Simulation summary

compound, symmetry, case, theory, remark, volume [A^3/atom], expt.
half-Heusler HfNiSi, -, at 8 GPa, PBEsol, -, 15.0, -
rhombohedral S8 Sn3 Ti1, No. 166, -, PET-MAD-S 1.6 (machine-learned potential), -, 22.9, -
CaVS3, P4mm, -, PBE, -, 22.8, -
TiWAs2, Imm2, +0.5% biaxial strain in the (010) plane, PBEsol, -, 16.2, -
rhombohedral ordered Hf0.5Zr0.5C, No. 166, -, r2SCAN, -, 12.8, -
xenotime YPO4, -, -, optB88-vdW, -, 12.0, volume = 11.94 Å³/atom (diffraction)
Sc3InN4, R-3m, -, SevenNet-0 (machine-learned potential), -, 11.8, -
cubic ordered Ga0.25Sc0.75N, No. 215, -, PET-OMAD-S (machine-learned potential), -, 13.5, -
trigonal ordered CdS0.25Se0.25Te0.5, No. 156, P3m1 order with 30% unlike pairs, Stillinger-Weber (force field), -, 29.9, -
Sb8Se3Te, P3m1, -, r2SCAN+D3(BJ), -, 28.8, -
CuPt-ordered InGaAs2, R3m, -, PET-OMat-S (machine-learned potential), -, 26.8, -
rhombohedral Ag2 Ni1 O2, No. 166, -, PET-OMat-S (machine-learned potential), doubtful: it relaxed to a cell whose proportions differ from the given one's by over 8%, 12.3, volume = 11.82 Å³/atom (diffraction)
monoclinic Hf2 O8 Si1 W1, No. 6, at 3 GPa, r2SCAN, -, 10.8, -
tetragonal La3 Mn1 Pr1 Pt1, No. 119, -, PBE, -, 29.9, -
cubic As2 Hg3, No. 224, -, PET-OMat-S (machine-learned potential), -, 28.4, -
tetragonal O7 Sn2 Sr3, No. 139, -, rigid-ion Morse (force field), -, 14.4, O7 Sn2 Sr3 (Cmcm): volume = 14.12 Å³/atom (diffraction)
hexagonal C2 Sc1 Ta1, No. 194, +0.5% biaxial strain in the (11-20) plane, PBE, -, 11.9, -
hexagonal Mo3 S8 Ta1, No. 187, -0.5% biaxial strain in the (0001) plane, r2SCAN+D3(BJ), -, 18.1, -
hexagonal Au1 O2 Sc1, No. 194, -1.5% biaxial strain in the (0001) plane, PBEsol, -, 13.3, -
monoclinic C3 Hf1 N3 Nb5, No. 8, -, r2SCAN, -, 11.2, -
Ga2AsSb, Pmm2, +1% biaxial strain in the (001) plane, CHGNet 0.3.0 (machine-learned potential), -, 26.8, -
NiAs-type AlP, -, +0.5% biaxial strain in the (0001) plane, PBE, -, 16.5, -
rhombohedral Sb, R-3m, +1% biaxial strain in the (0001) plane, MACE-MPA-0 (machine-learned potential), -, 32.6, "unstrained Sb (R-3m): volume = 30.21 Å³/atom (299 K, diffraction)"
trigonal Ag2 Au1, No. 164, -, PBEsol, -, 16.7, -
SiSI2, C2/m, -1.5% uniaxial strain along [010], rVV10, -, 32.4, -
ZrV2Nb2N5, Imm2, -, MACE-MPA-0 (machine-learned potential), -, 10.4, -
orthorhombic tridymite (SiO2), C2221, -, MACE-MPA-0 (machine-learned potential), -, 15.8, volume = 15.08 Å³/atom (diffraction)
rhombohedral Bi1 K1 Te2, No. 166, -, SevenNet-l3i5 (machine-learned potential), -, 38.1, -
CuAu-I Al0.5Ga0.5As, -, -, PET-OMAD-S (machine-learned potential), -, 22.8, -
monoclinic Ge6 Se1 Sn1 Te6, No. 8, +3% uniaxial strain along [100], PBE, -, 28.8, -
tetragonal ordered Mo0.5W0.5O3, No. 99, +1.2% biaxial strain in the (110) plane, PBEsol, -, 14.2, -
rocksalt SrS, No. 225, +3.6% biaxial strain in the (110) plane, r2SCAN, -, 29.0, unstrained SrS (Fm-3m): volume = 27.14 Å³/atom (diffraction)